DFT results

Within DFT (PBEsol), Sr2VInAl2S8 (P-42m) is found to have a volume of 24 Å³ per atom.

Within hybrid DFT (HSE06), the (100) face of WPt2Ni2 (C2/m, no. 12) (9.0 Å thin film) is found to have a work function of 4.9 eV.

A Ga-on-Co substitution in monoclinic Pb2CoTeO6 (C2/m, no. 12) (sublattice concentration 1/4) was studied in DFT (PBEsol), where its substitution energy equals -2.1 eV.

A Pb-on-Ga substitution in KGaPo2 (I4/mcm, no. 140) (sublattice concentration 1/8) was studied in DFT (PBEsol), where its substitution energy equals 0.4 eV.

A W-on-vanadium substitution in Y2VIr3 (R-3m, no. 166) (sublattice concentration 1/4) was studied in DFT (PBEsol), where its density of states within about 0.4 eV of the Fermi level equals 0.586 states/eV per atom.

A Se-on-Te substitution (site 6 of 7) in CdHg6Te7 (Cm, no. 8) (sublattice concentration 1/21) was studied in r²SCAN-L (remark: doubtful: it includes the strain energy of another functional's geometry), where its substitution energy equals -0.1 eV.

Within PET-OMat-S (machine-learned potential), La2Pd4InAl (P-3m1, no. 164) is found to have a shear modulus (Hill average) of 28.07 GPa, a Young's modulus (Hill average) of 75.40 GPa, an elastic constant C11 of 133.8 GPa, an elastic constant C12 of 76.44 GPa, an elastic constant C13 of 53.31 GPa and an elastic constant C33 of 102.3 GPa.

The (100) surface of BaGaAl (P4/nmm) (8.9 Å film) was studied in optB88-vdW, where its work function equals 3.0 eV.

Within DFT (PBEsol), a Pb-on-Tl substitution in Cs2TlVSe4 (I-42m, no. 121) (sublattice concentration 1/4) is found to have a net spin moment of the cell of 1 μB and a largest spin moment on one atom of 0.508 μB.

ordered Ta0.75Nb0.25Ru (I4/mmm, no. 139) was studied in DFT (r2SCAN), where its calculated band gap equals 0.0 eV.

Within DFT (PBEsol), the (100) face of WMoC (Pca21, no. 29) (12.1 Å thin film) is found to have a surface energy of 3.4 J/m².

Within DD-PBE0, Rb2ZrClBr5 (I4mm) is found to have a calculated widest gap near the Fermi level of 5.090 eV and a calculated gap between filled and empty levels of 5.090 eV.

Ba2ZnO2Cl2 (C2/m) was studied in HISS, where its calculated widest gap near the Fermi level equals 6.304 eV and its calculated gap between filled and empty levels equals 6.304 eV.

The (110) face of In2AlP3 (Cmc21, no. 36) (8.0 Å thin film) was studied in DFT (PBEsol), where its ionization energy equals 5.5 eV.

Within DFT (r2SCAN), the (110) face of TiW3 (Fm-3m, no. 225) (8.9 Å thin film) is found to have a work function of 4.8 eV.

A neutral Y self-interstitial in Y2IrNiB2N2 (P-4m2, no. 115) (simulation box of 32 atoms) was studied in DFT (r2SCAN), where its density of states within about 0.4 eV of the Fermi level equals 0.284 states/eV per atom.

Within HSE06+D3(BJ), hexagonal gallium monotelluride is found to have a calculated widest gap near the Fermi level of 0.909 eV and a calculated gap between filled and empty levels of 0.909 eV. In the lab, GaTe (P63/mmc) shows a smallest direct gap of 1.45 eV (film, optical transmission).

Within hybrid DFT (HSE06), a neutral Mo antisite on the Nb site (next to 4 Mo and 4 W) in Nb3W2Mo (P4mm, no. 99) (simulation box of 24 atoms) is found to have a density of states within about 0.4 eV of the Fermi level of 0.543 states/eV per atom.

Within hybrid DFT (HSE06), a neutral H interstitial in YCoSb2 (P4/nmm) (32-atom cell, from the pure elements) (remark: doubtful: it includes the strain energy of another functional's geometry) is found to have a formation energy of 0.4 eV.

The (10-10) face of TaWCo4 (P-3m1, no. 164) (12.1 Å thin film) was studied in AM05 (remark: doubtful: it includes the strain energy of another functional's geometry), where its surface energy equals 3.4 J/m².

Within DFT (PBEsol), TiRh2Al (I4/mmm, no. 139) is found to have a formation energy of -1.0 eV per atom.

CaZrP2 (R3m, no. 160) was studied in SOGGA (remark: doubtful: it includes the strain energy of another functional's geometry), where its formation energy equals -1.2 eV per atom.

Neutral interstitial Li in TlMnSbI6 (P312, no. 149) (simulation box of 27 atoms) was studied in optB88-vdW, where its net spin moment of the cell equals 14 μB and its largest spin moment on one atom equals 4.510 μB.

A Mo-on-Ge substitution in MgAgAs-type TiPtGe (Mo doping level: 12.5%) was studied in r²SCAN+D3(BJ)-ATM, where its net spin moment of the cell equals 2 μB and its largest spin moment on one atom equals 1.162 μB.

chalcopyrite CdSnP2 (I-42d) was studied in vdW-DF-C09, where its calculated widest gap near the Fermi level equals 0.423 eV and its calculated gap between filled and empty levels equals 0.423 eV. Experiment gives it a band gap of 1.14 eV.

The (010) face of PtNiCu6 (C2/m, no. 12) (5.5 Å thin film) was studied in hybrid DFT (HSE06), where its calculated band gap equals 0.0 eV.

The (001) surface of Au3Ag2In2 (C2/m) (12.9 Å film) was studied in DFT (PBEsol), where its surface energy equals 1.0 J/m².

Within r²SCAN+rVV10, a neutral Rh-on-V antisite in Sc2VRh5B2 (P4/mbm) (40-atom cell) is found to have a density of states within about 0.4 eV of the Fermi level of 0.499 states/eV per atom, a spin polarisation near the Fermi level of 19.15 %, a net spin moment of the cell of 3.855 μB and a largest spin moment on one atom of 1.430 μB.

The (11-20) face of KGdS2 (R-3m, no. 166) (4.0 Å thin film) was studied in DFT (PBEsol), where its surface energy equals 0.6 J/m².

Within LC-ωPBE, a Se-on-Si substitution (site 4 of 4) in SiO2 (silicon(IV) oxide) (C2, no. 5) (Se doping level: 12.5%) is found to have a calculated widest gap near the Fermi level of 11.40 eV and a calculated gap between filled and empty levels of 11.40 eV. As measured, undoped SiO2 (amorphous) has a band gap of 8.9 eV (approximate).

Within DFT (PBEsol), a Cl-on-F substitution (next to 1 Zn) in Fr2ZnF4 (I4/mmm, no. 139) (sublattice concentration 1/20) is found to have a substitution energy of 2.0 eV.

Within DFT (r2SCAN), LaAl2Si2 (P-3m1, no. 164) is found to have a density of states within about 0.4 eV of the Fermi level of 0.327 states/eV per atom.